DFT results

crystal; symmetry; system; method; result; experiment
Sr3ZrHf2O9; No. 123; -; DFT-PBEsol; "lattice parameter a 4.114 Å; unit-cell edge length c 12.34 Å; mass per unit volume 6.798 g/cc; mean nearest-neighbour distance 2.225 Å; shortest O–neighbor distance in the first coordination shell 2.051 Å; maximum first-shell bond length around oxygen 2.068 Å"; -
AlB2P3; No. 63; -; rev-vdW-DF2; "lattice parameter a 3.381 Å; lattice constant b 18.41 Å; unit-cell edge length c 6.705 Å; mass per unit volume 2.253 g/cc; mean nearest-neighbour distance 1.932 Å"; -
Sr2CoB6O12; No. 148; -; PBE+U; "lattice parameter a 6.961 Å; unit-cell edge length c 16.72 Å"; -
RhCo2Ni; No. 156; -; DFT-PBE; "lattice parameter a 2.591 Å; unit-cell edge length c 8.202 Å; mass per unit volume 9.733 g/cc; mean nearest-neighbour distance 2.491 Å"; -
Y2MgSe4; P3m1; at 1.5 GPa; DFT-PBEsol; "lattice parameter a 4.611 Å; unit-cell edge length c 11.80 Å; mass per unit volume 3.961 g/cc; mean nearest-neighbour distance 2.596 Å; average Mg-site bond length (4 nearest neighbors) 2.655 Å"; -
Si7C6Ge; No. 160; under 4 GPa pressure; r²SCAN+rVV10; "lattice parameter a 3.031 Å; unit-cell edge length c 60.83 Å; mass per unit volume 3.512 g/cc; mean nearest-neighbour distance 1.905 Å; shortest Ge–neighbor distance in the first coordination shell 2.464 Å; maximum first-shell bond length around germanium 2.464 Å"; -
Er4Ni5Ge6; No. 36; -; DFT-PBE; "lattice parameter a 4.038 Å; lattice constant b 18.11 Å; unit-cell edge length c 14.64 Å"; -
YScAlN3; No. 44; -; DFT-PBEsol; "lattice parameter a 3.142 Å; lattice constant b 4.630 Å; unit-cell edge length c 9.441 Å; mass per unit volume 4.906 g/cc; mean nearest-neighbour distance 2.153 Å; shortest Sc–neighbor distance in the first coordination shell 2.146 Å"; -
sodium thioantimonite; No. 161; under 4 GPa pressure; DFT-PBEsol; "lattice parameter a 11.32 Å; unit-cell edge length c 7.525 Å; mass per unit volume 3.426 g/cc; mean nearest-neighbour distance 2.590 Å; shortest Sb–neighbor distance in the first coordination shell 2.465 Å; maximum first-shell bond length around antimony 2.465 Å"; -
GeSiO4; P63; -; DFT-PBE; "lattice parameter a 5.136 Å; unit-cell edge length c 8.944 Å; mass per unit volume 2.677 g/cc; mean nearest-neighbour distance 1.645 Å"; -
cubic perovskite cesium cadmium fluoride; No. 221; -; DFT-r2SCAN; "lattice parameter a 4.487 Å; mass per unit volume 5.555 g/cc; mean nearest-neighbour distance 2.430 Å; shortest Cd–neighbor distance in the first coordination shell 2.244 Å; maximum first-shell bond length around cadmium 2.244 Å"; a = 4.467 Å (cubic perovskite, 300 K, synchrotron powder x-ray diffraction), density 5.639 g/cm³ (perovskite (cubic), 298 K, X-ray)
HfZrO4; Pmmn; +1.6% uniaxial strain along [100]; DFT-PBEsol; "lattice parameter a 3.626 Å; lattice constant b 3.536 Å; unit-cell edge length c 10.30 Å; mass per unit volume 8.395 g/cc; mean nearest-neighbour distance 2.067 Å; shortest Zr–neighbor distance in the first coordination shell 2.064 Å"; -